First-principles data

At the rVV10 level, C14H18Ag2Cl4N2 (C2/m) shows a V/N of 11.1 Å3/atom.

At the LAK level, In3AlP2Sb2 (P3m1) (under biaxial strain of +1% in the (10-10) plane, other dimensions fixed) shows a strain energy of 1.900 meV per atom and an average in-plane stress (tensile positive) of 1.164 GPa.

At the r2SCAN+D4 level, La2Te2S (R-3m) (under biaxial strain of +1.5% in the (0001) plane) shows a V/N of 36.5 Å3/atom.

At the r2SCAN level, TaAsSe (P4/nmm) (remark: doubtful: the cell is unstable against strain in DFT) shows a second-order elastic constant C11 of 88.78 GPa, a second-order elastic constant C12 of 140.9 GPa, a second-order elastic constant C13 of 104.8 GPa, a second-order elastic constant C33 of 214.4 GPa and a second-order elastic constant C44 of -9.02 GPa.

According to rev-vdW-DF2, Hf4ZrS6Se4 (P3m1) (at 1 GPa) has a computed energy gap of 0.39 eV.

According to PBEsol, Ce2PdRh5B2 (I4/mmm) has a magnetic moment per atom of 0.10 μB per atom.

In experiments on unstrained CdAl2Se4 (I-4), the volume is 25.20 Å³/atom (diffraction). According to SevenNet-0+D3(BJ) (machine-learned potential), defect chalcopyrite CdAl2Se4 (I-4) (+0.8% biaxial strain in the (001) plane) has a V/N of 25.4 Å3/atom.

According to r2SCAN, La2LuNiAl3Ge2 (Amm2) (uniaxial strain ε = +2% along [010]) has an a-axis length of 4.152 Å, a unit-cell parameter b of 13.20 Å, a unit cell dimension c of 6.944 Å, a density of 6.440 g/cm3, a mean distance to the closest neighbouring atom of 2.723 Å and a minimum first-shell distance around Ni of 2.598 Å.

At the WC level, MnPd2Sb (Fm-3m) (at the lattice parameters of MnNi2Sb) shows a D(E) averaged from about 0.2 eV below to about 0.2 eV above EF of 0.402 states/eV per atom, an average vF of 5.941 10⁵ m/s, a spin polarization near the Fermi level of -14.84 % and a largest local magnetic moment (spin contribution) of 3.504 μ_B.

According to SCAN, SiBi4Te7 (P-3m1) (under biaxial strain of +1.5% in the (0001) plane) has a computed energy gap of 0.44 eV.

At the r2SCAN level, Hf2N2O (C2/m) (under biaxial strain of +2% in the (001) plane, other dimensions fixed) shows an effective mass of electrons of 1.24 m_0.

At the r2SCAN level, Cs2Ag2ZrSe4 (C222) shows a V/N of 32.3 Å3/atom.